Calculated properties

r2SCAN run on CdAlBiTe [Pca21] finished: atomic volume = 33.5 Å³ per atom
r2SCAN+rVV10 run on RuTiSi [Pnma, #62] finished: atomic volume = 14.3 Å³ per atom; vs measured: RuTiSi (Ima2): volume 14.16 Å³/atom (diffraction)
r2SCAN run on La2CN3Cl [Cmmm, #65] finished: atomic volume = 18.2 Å³ per atom; vs measured: volume 18.23 Å³/atom (293 K, diffraction)
r2SCAN run on C14 Fe2Ta finished: atomic volume = 13.5 Å³ per atom
r2SCAN run on Ni7Li3P4 [C2/m, #12] finished: atomic volume = 11.8 Å³ per atom
r2SCAN+rVV10 run on half-Heusler NiYSb finished: atomic volume = 20.9 Å³ per atom; vs measured: volume 20.96 Å³/atom (diffraction)
r2SCAN+rVV10 run on ZnHg2Se2S [Cmc21, #36] finished: atomic volume = 25.4 Å³ per atom
r2SCAN+rVV10 run on AlAsO4 [P3121] finished: atomic volume = 13.3 Å³ per atom; vs measured: volume 13.63 Å³/atom (293 K, diffraction)
r2SCAN+U run on Cu2LuO4 [I41/a, #88] finished: atomic volume = 10.5 Å³ per atom
PBEsol run on Nd4AsTe3 [Cmmm, #65] finished: atomic volume = 29.8 Å³ per atom
HSE06 run on SnCa4S5 [I4/mmm, #139] finished: atomic volume = 23.5 Å³ per atom
r2SCAN+rVV10 run on AlBa3Sb3 [Cmce, #64] finished: atomic volume = 38.5 Å³ per atom